[r2SCAN] Mg2Pt3Si5 (Cmc2_1, orthorhombic): volume = 15.7 Å³ per atom
[r2SCAN] RuSbY4 (C2/c, monoclinic): theoretical band gap with spin-orbit coupling = 0.00 eV
[r2SCAN] Au2Co4Si7 (C2/m, monoclinic): absorption of a small sphere in water (400 to 700 nm) = 14 μm²/μm³, absorption of a small sphere in water (700 to 1350 nm) = 5.9 μm²/μm³
[r2SCAN] BaNi4As2 (Cmmm): interband ε2 (0.5 eV) = 45, interband ε2 (0.75 eV) = 39, interband ε2 (1 eV) = 34, interband ε2 (1.25 eV) = 25, interband ε2 (1.5 eV) = 23, interband ε2 (2 eV) = 16
[r2SCAN+rVV10] LaPrS4Tl2 (P2/m, monoclinic) (remark: 4f levels left out): energy above hull = 4 meV/atom, density = 5.95 g/cm³, formation energy with spin-orbit coupling = -1.666 eV/atom
[r2SCAN] MoZn13 (C2/m): interband ε2 (3 eV) = 28, interband ε2 (5 eV) = 5.8
[r2SCAN] CsLi2(OH)3 (P21/m): volume = 11.3 Å³ per atom
[r2SCAN+rVV10] C7H5O2Cl (P21): bulk modulus = 14 GPa
[r2SCAN+U] Ba5Co4MnO14 (P2_1, monoclinic): nearest neighbours (Co–O) = 1.74 Å, nearest neighbours (Mn–O) = 1.87 Å, nearest neighbours (Ba–O) = 2.64 Å
[r2SCAN] EuO7RaTa2 (Immm, orthorhombic): states at Fermi level with spin-orbit coupling = 0.26 per eV per atom
[r2SCAN] NiPt (P-6m2, hexagonal): unscreened plasma energy of free electrons = 6.27 eV, least unscreened plasma energy over polarisations = 5.04 eV, plasmonic quality −ε1/ε2 at 633 nm = 0.78, sunlight absorbed by an opaque piece = 28 %, daylight through a 10 nm film = 19 %, width of hyperbolic range = 0.00 eV
[r2SCAN] potassium nitrite (P2_1/c, monoclinic): volume = 17.6 Å³ per atom [expt.: KNO2 (Cm): volume = 18.41 Å³/atom (diffraction)]
[r2SCAN+rVV10] GdNaSe2 (R-3m, rhombohedral): field gradient Vzz (Na) = -0.069 ×10²¹ V/m², field gradient's asymmetry (Na) = 0.01, quadrupole coupling size (Na) = 0.175 MHz, highest NQR line (Na) = 0.087 MHz, field gradient Vzz (Gd) = 1.95 ×10²¹ V/m², field gradient's asymmetry (Gd) = 0.03
[r2SCAN] Ta3AsS3 (P63/m): interband ε2 (0.5 eV) = 28, interband ε2 (0.75 eV) = 22, interband ε2 (1 eV) = 13, interband ε2 (1.25 eV) = 10, interband ε2 (1.5 eV) = 11, interband ε2 (2 eV) = 11
[r2SCAN] CaF6MgSn (P312, trigonal): energy of formation = -3.38 eV per atom
[r2SCAN] Na3Pu2S6Sc (C2/m, monoclinic): field gradient Vzz (Sc) = -0.29 ×10²¹ V/m², field gradient's asymmetry (Sc) = 0.46, quadrupole coupling size (Sc) = 1.52 MHz, highest NQR line (Sc) = 0.319 MHz
[r2SCAN] Al5Co6Cr (Cmmm, orthorhombic): states at the Fermi level per eV per atom of its element (Cr 3d) = 1.38, states at the Fermi level per eV per atom of its element (Co 3d) = 0.52, states at the Fermi level per eV per atom of its element (Al 3p) = 0.13
[r2SCAN+rVV10] ordered In0.5Al0.5Cl3 (C2, monoclinic): hole mass (at 4° from [101]) = 1.8 m_e, hole mass (along b) = 4.1 m_e, hole mass (at 4° from [10−1]) = 7.6 m_e
[r2SCAN+rVV10] Au2Bi5Ca4 (P2/m, monoclinic): mean Bader basin volume (Ca) = 14.7 Å³, mean Bader basin volume (Au) = 28.7 Å³, mean Bader basin volume (Bi) = 38.1 Å³
[r2SCAN] Ag3Mg2Sn2 (Immm, orthorhombic): mean Bader charge (Mg) = 1.53 e, mean Bader charge (Ag) = -0.83 e, mean Bader charge (Sn) = -0.30 e
[r2SCAN+rVV10] half-Heusler BiPdYb: states at the Fermi level = 2.07 per eV per atom
[r2SCAN+rVV10] Ag5LaRa2S6 (C2/m, monoclinic): volume = 24.1 Å³ per atom
[r2SCAN+rVV10] BaAg2SiTe3Se (Cm): field gradient Vzz (Si) = 0.82 ×10²¹ V/m², field gradient's asymmetry (Si) = 0.92, field gradient Vzz (Se) = 24.5 ×10²¹ V/m², field gradient's asymmetry (Se) = 0.63
[r2SCAN+U] CoMnRuO6 (P42nm): energy of formation = -1.38 eV per atom